Crystal	Space group	System	Theory	Remark	Result	lab value
aluminum antimonide	No. 156	Ge atom occupying an Al lattice site (Ge_Al), 1-in-18 replacement	PBE	doubtful	total spin magnetic moment of the cell 0.179 μ_B; maximum site-projected spin moment 0.017 μ_B	-
monoclinic indium tantalate	-	-	PBEsol	-	shortest interatomic distance 1.899 Å	-
HfSnO4	C2/m	-	PBE	-	formation energy -2.58 eV atom⁻¹	-
gallium arsenide	-	(110) thin film, around 10 Å in thickness	HSE06@PBE	-	ionization energy 5.31 eV	-
NiIrSi2	Pmn21	(100) surface, 6.9 Å film	LDA	-	calculated bandgap 0.00 eV	-
δ-GaSe	P63mc	-	PBE+D3(BJ)	-	formation energy -0.56 eV atom⁻¹	GaSe (phase not stated): formation enthalpy = -35 kcal/mol (298 K, combustion calorimetry)
Y2ScInN4	No. 12	neutral Cu at an interstitial site (Cu_i), 32-atom cell, μi = μi(pure element)	r2SCAN	doubtful: it includes the strain energy of another functional's geometry	defect formation energy 4.48 eV	-
VSi(0 1 0)	No. 38	9.0 Å thick film	PBE	-	WF 4.08 eV	-
PbCdSSe(10-10)	No. 186	3.6 Å thick film	PBE	-	calculated smallest direct gap 1.690 eV	-
sodium lanthanum oxide(11-20)	No. 166	7.2 Å thick film	PET-OMat-S (machine-learned potential)	-	specific surface energy 0.88 J/m²	-
PdRuSi	P-62m	-	LAK	-	net magnetization 0.27 Bohr magnetons per atom	-
ordered Ta0.75Nb0.25C	No. 187	neutral missing Ta atom (v_Ta) (site 2 of 2), supercell of 32 atoms	r2SCAN	-	average outward movement of the atoms coordinating the defect site 0.057 Å; greatest distance moved by any host atom 0.112 Å	-
ordered W0.5Mo0.5Si2	-	(100) thin film, ~8 Å slab cut parallel to the {001} planes of the tetragonal parent structure	WC	-	D(E) averaged from about 0.2 eV below to about 0.2 eV above EF 0.565 states/eV per atom	-
MoTa2VO8	No. 8	-	PBE	-	net magnetization 0.25 Bohr magnetons per atom	-
MoPI	No. 186	nanosheet, thickness of 2 layers	PBE+D3(BJ)	-	D(E) averaged from about 0.2 eV below to about 0.2 eV above EF 0.491 states/eV per atom	-
Cd4Mg2S3Se3	No. 164	As atom occupying a S lattice site (As_S) (next to 6 Mg), 1-in-9 replacement	revTPSS	doubtful: it includes the strain energy of another functional's geometry	ΔE_sub 2.93 eV	-
Ga4ScAl3O12	No. 1	-	MACE-MPA-0 (machine-learned potential)	-	bulk modulus B0 160 GPa	-
ordered Sn0.25Ge0.75O2	No. 71	neutral missing Ge atom (v_Ge) (site 2 of 2), 36-atom cell, μi = μi(pure element)	SevenNet-l3i5 (machine-learned potential)	-	defect formation energy 11.21 eV	-
titanium dioxide(0 1 0)	No. 62	7.4 Å thick film	HSE06	-	calculated bandgap 4.98 eV	bulk TiO2 (anatase, I41/amd): band gap = 3.2 eV
Na2IrO3	C2/m	-	PBE	-	D(E) averaged from about 0.4 eV below to about 0.4 eV above EF 0.455 states/eV per atom; spin polarization around the Fermi energy -46.39 %; maximum site-projected spin moment 0.625 μ_B	ordered moment = 0.22 μB (single crystal, for Ir, single-crystal neutron diffraction)
GeF2	P41212	-	PBE	doubtful: it includes the strain energy of another functional's geometry	formation energy -2.08 eV atom⁻¹	GeF2 (P212121): formation enthalpy = -157.35 kcal/mol (298 K)
Al2NP	P3m1	(11-20) surface, 5.2 Å film	HSEsol	-	ionization energy 5.94 eV	-
matlockite PbFCl(1 0 0)	-	6.0 Å thick film	PBE	-	calculated bandgap 3.25 eV	bulk PbFCl (P4/nmm): band gap = 5.2 eV (single crystal, reflection spectroscopy)
GaAl5N5P	No. 156	Hg atom occupying an Al lattice site (Hg_Al) (site 2 of 5), 1-in-15 replacement	PBE	doubtful: it includes the strain energy of another functional's geometry	ΔE_sub 4.24 eV	-
Ni2In-type MnCoGe(11-20)	-	6.1 Å thick film	PBE	-	net magnetization 1.29 Bohr magnetons per atom	-
FeCoNi(1 0 0)	No. 107	6.1 Å thick film	PBEsol	-	avg. NN distance rNN 2.372 Å; film thickness (nucleus to nucleus) 4.752 Å; shortest interatomic distance 2.321 Å	-
C3Si2	No. 160	neutral missing C atom (v_C) (site 1 of 6), 40-atom supercell, Si-rich conditions	PBEsol	-	defect formation energy 3.43 eV	-
ZrSnS4	No. 10	-	PBE+D3(BJ)	-	mean atomic volume 22.2 Å3/atom	-
RbC2N3	-	(100) thin film, around 9 Å in thickness	LDA	-	electron affinity (EA) 2.16 eV	-
Cs2LiGaH5F	Cm	-	LDA	-	mean atomic volume 14.9 Å3/atom	-
LaAu(0 1 0)	No. 63	17.0 Å thick film	PBEsol	-	WF 2.77 eV	-
r-boron nitride	No. 160	-	vdW-DF-cx	-	mean atomic volume 8.6 Å3/atom	BN (F-43m): volume = 5.91 Å³/atom (diffraction)